Ca6AuSb2, film with its surfaces parallel to the (10-10) planes, thickness ≈ 14 Å, indices referred to the ordered cell, Sr substituted for the outermost Ca by HSE → theoretical VBM–CBM gap 0.00 eV
LuPO4 (I41/a), neutral Li interstitial, 24-atom cell by DD-RSH-CAM → theoretical largest gap near E_F 8.448 eV, theoretical energy gap between occupied and unoccupied states 0.936 eV, net spin magnetic moment per cell 1 Bohr magnetons, highest spin magnetic moment among all atomic sites 0.164 Bohr magnetons; vs experimental value: undoped LuPO4 (I41/amd): band gap = 8.27 eV (approximate value)
CrIr3 (Pm-3m) by MS-B86bl → electronic DOS in a window of about ±0.4 eV centered on the Fermi energy 0.691 states/eV per atom, spin polarization near E_F 32.14 %, highest spin magnetic moment among all atomic sites 2.037 Bohr magnetons
barium orthovanadate (R-3m), point defect H_{O} (5-fold site), substitution level 1/16 by r2SCAN+D3(BJ) (remark: doubtful) → theoretical largest gap near E_F 2.891 eV; vs experimental value: undoped Ba3V2O8 (R-3m): optical gap = 3.57 eV (powder, diffuse reflectance edge)
Sr2Bi2O2S3 (C2/m), point defect Se_{O}, substitution level 1/6 by HSE → theoretical largest gap near E_F 2.304 eV, theoretical energy gap between occupied and unoccupied states 2.304 eV
CaSO4 (I41/a), neutral S vacancy, 24-atom cell, from the pure elements by r2SCAN+D3(BJ) → formation enthalpy 10.03 eV
Rb2SnSb2 (C2/c), point defect Si_{Sb}, substitution level 1/12 by r²SCAN → net spin magnetic moment per cell 1 Bohr magnetons, highest spin magnetic moment among all atomic sites 0.363 Bohr magnetons
ScNb2Rh9 (P4/mmm), neutral N interstitial, 48-atom cell, from the pure elements by r²SCAN → formation enthalpy 0.09 eV
Ca4PdIn (C2/c), (010) surface, 13.8 Å film by r2SCAN+rVV10 → electronic DOS in a window of about ±0.2 eV centered on the Fermi energy 0.638 states/eV per atom
NaSO2 (P2/c) by HSE → theoretical minimum direct energy gap 3.539 eV
Au3AgZn4 (R-3m), (11-20) surface, 4.4 Å film by r²SCAN → surface energy per unit area 0.84 J/m2
V8Ga4B3C (R3m) by WC → electronic DOS in a window of about ±0.4 eV centered on the Fermi energy 0.500 states/eV per atom
YAB (YAl3B4O12), point defect Ge_{B} (site 1 of 2), substitution level 1/8 by GGA-PBEsol → net spin magnetic moment per cell 1 Bohr magnetons
MgInSnBi, film with its surfaces parallel to the (110) planes, ~7 Å thick, indexed on the ordered crystal's axes by GGA-PBEsol → workfunction 4.09 eV
Ru5Rh(010) slab (Cm), 5.4 Å thin film by r²SCAN → workfunction 4.54 eV
Sc9Ga3O2 (P-3m1), point defect V_{Ga}^0 (site 2 of 2), 28-site supercell by TM → electronic DOS in a window of about ±0.4 eV centered on the Fermi energy 0.945 states/eV per atom
Ti6Bi2N(0001) slab (P-3m1), 4.8 Å thin film by r²SCAN → theoretical VBM–CBM gap 0.00 eV
CaIr2Sn2 (Cmme), point defect Zr_{Ca}, substitution level 1/6 by GGA-PBEsol → electronic DOS in a window of about ±0.4 eV centered on the Fermi energy 0.427 states/eV per atom
La2OSe2(110) slab (Cmc21), 12.0 Å thin film by GGA-PBEsol → electron affinity (EA) 3.53 eV
Fe3Co2Pt (P-3m1), (10-10) surface, 7.0 Å film by GGA-PBEsol → mean nearest-neighbour distance 2.346 Å, geometric slab thickness excluding atomic radii 5.630 Å, minimum interatomic distance 2.272 Å
lithium oxide (Fm-3m), point defect Se_{Li}, substitution level 1/16 by HSE → ΔE_sub 5.57 eV
SrThCl6(10-10) slab (R-3), 7.8 Å thin film by GGA-PBEsol → valence band maximum below the vacuum level 7.83 eV
D011 nickel trialuminide, point defect Cd_{Al} (3-fold site), substitution level 1/24 by r2SCAN+SOC (remark: doubtful: it includes the strain energy of another functional's geometry) → ΔE_sub 1.09 eV
ordered Ta0.5Nb1.5CN (P-6m2), point defect V_{Nb}^0 (next to 3 C and 3 N), 32-site supercell by GGA-PBEsol → electronic DOS in a window of about ±0.4 eV centered on the Fermi energy 0.330 states/eV per atom
TiV2WSi8 (P2), point defect Vac_{V}^0 (10-fold site), 36-site supercell by HSE → electronic DOS in a window of about ±0.4 eV centered on the Fermi energy 0.259 states/eV per atom
Au12In3Sb (Fmm2) by GGA-PBEsol → formation enthalpy -0.10 eV atom⁻¹
ordered Pt2ZnSi0.25Ge0.75 (Cm) by r²SCAN → ρ 12.95 g/cm³, mean nearest-neighbour distance 2.495 Å, lattice parameter a 10.96 Å, lattice parameter b 7.509 Å, unit-cell parameter c 8.449 Å, β angle of the conventional unit cell 130.3 degrees
YSiO(11-20) slab (R-3m), 5.6 Å thin film by MACE-MPA-0 (machine-learned potential) → surface energy per unit area 1.09 J/m2
HfZr2S2Te4 (Cm) by r2SCAN+D3(BJ) → formation enthalpy -1.30 eV atom⁻¹
Mg4Au3Cu (R-3m), point defect Pd_{Au} (14-fold site), substitution level 1/12 by HSE → ΔE_sub -0.57 eV
Y2Cr2C3 (C2/m), point defect B_{C} (3-fold site), substitution level 1/12 by HSE → electronic DOS in a window of about ±0.4 eV centered on the Fermi energy 0.356 states/eV per atom
Mg2Cd4ZnSe7 (R3m), neutral Cd vacancy (site 3 of 4), 42-atom cell, from the pure elements by r²SCAN → formation enthalpy 3.79 eV